Computed values

* Na3Mn2SbO6 (C2/m, no. 12), Zn substituting for Mn, substitution level 1/6: GGA-PBEsol (remark: doubtful: the result may have an error that comes from the set-up or the analysis) theoretical widest gap near the Fermi level 0.216 eV
* Y7AuO12 (P1, no. 1), two dopants in close proximity: HSE06 theoretical widest gap near the Fermi level 3.362 eV, theoretical gap between filled and empty levels 3.362 eV
* calcite CaCO3 (R-3c, no. 167), S substituting for O, substitution level 1/24: r²SCAN theoretical widest gap near the Fermi level 4.628 eV, theoretical gap between filled and empty levels 4.628 eV
* Bi4Si3O12 (I-43d, no. 220), Cu substituting for Si, substitution level 1/6: DD-PBE0 theoretical widest gap near the Fermi level 3.091 eV, theoretical gap between filled and empty levels 0.000 eV, net spin moment of the cell 1 μB, largest spin moment on one atom 0.104 μB; vs experiment: undoped Bi4Si3O12 (I-43d): optical gap 4.35 eV (single crystal, transmission cut-off wavelength)